Simulation summary

When C9H19B10N (space group P-1) is calculated with r2SCAN+rVV10 shifted to the HSE06 gap, the threshold energy for direct absorption of 1 per micrometer is 5.19 eV, the theoretical E_onset − Eg is 0.08 eV, the threshold energy for direct absorption of 10 per micrometer is 5.19 eV, the direct absorption coefficient at 589 nm is 0.00 per μm and the maximum theoretical PV efficiency for a 0.5-micrometer-thick absorber (direct absorption only) is 0.0 %. When LaCuPCl (space group R-3m) is calculated with r²SCAN, the r2SCAN Eg w/o SOC is 0.97 eV. When SrPb2I6 (space group C2/m) is calculated with r2SCAN+rVV10, the in-plane conduction-band effective mass is 0.43 m0, the electron DOS mass mde is 1.3 m0, the NC (300 K) is 3.9e+19 cm^-3, the energy distance from the lowest conduction band to the next is 0.17 eV, the valence-band hole effective mass is 1.9 m0 and the hole effective mass parallel to the layers is 2.1 m0. We ran r2SCAN+rVV10 on C8H6CrO3 (space group P21/c) and found that its volume per atom is 10 A^3/atom. When ZrCuZn (space group P63/mmc) is calculated with r²SCAN, the avg. Bader charge (Zr) is 1.24 e, the avg. Bader charge (Cu) is -0.75 e and the avg. Bader charge (Zn) is -0.49 e. We ran r²SCAN on the 119Sn Mössbauer spectrum of La21Fe8Sn7C12 (space group Fm-3m) and found that its average Mössbauer isomer shift (IS) referenced to CaSnO3 or SnO2 is 1.87 mm/s. We ran r²SCAN on MoPt6Al (space group P4/mmm) and found that its absolute value of the nuclear quadrupole coupling constant of aluminum is 0.165 MHz and its highest-frequency Al NQR line is 0.049 MHz. When K2Fe2O(BO3)2 (space group P321) is calculated with r2SCAN+U, the shortest B–O distance is 1.37 Å, the shortest Fe–O distance is 1.81 Å and the shortest K–O distance is 2.65 Å. We ran r2SCAN+SOC on Sr2MgMoO6 (space group C2/m) and found that its r2SCAN band gap with spin-orbit coupling is 2.56 eV. In the lab, Sr2MgMoO6 (I4/m) shows a band gap of 2.7 eV (powder, diffuse reflectance). When Sc2Mg2Zr (space group I4/mmm) is calculated with r²SCAN (remark: metallic, and in good metals electrons carry most of the heat), the carrier thermal conductivity at 300 K according to the Wiedemann–Franz law is 20 W/(m·K), the ratio of bulk to shear moduli (K/G) is 1.54, the speed of sound (longitudinal) is 5.65 km/s, the speed of sound (transverse waves) is 3.33 km/s, the average acoustic velocity is 3.69 km/s, the T_Debye is 384 K and the lower limit of lattice thermal conductivity is 0.83 W/(m·K). We ran r2SCAN+rVV10 on Ba4As2O (space group I4mm) and found that its energy above the convex hull is 0.0 meV atom⁻¹, its E_coh is 4.36 eV per atom and its calculated density is 5.22 g/cm^3. When YCuGe (space group P63/mmc) is calculated with r²SCAN, the modulus of rigidity is 59.8 GPa, the Young's modulus E is 149 GPa, the Poisson's ratio (μ) is 0.24, the calculated density is 6.52 g/cm^3, the B is 92.6 GPa and the universal anisotropy index A^U is 0.44.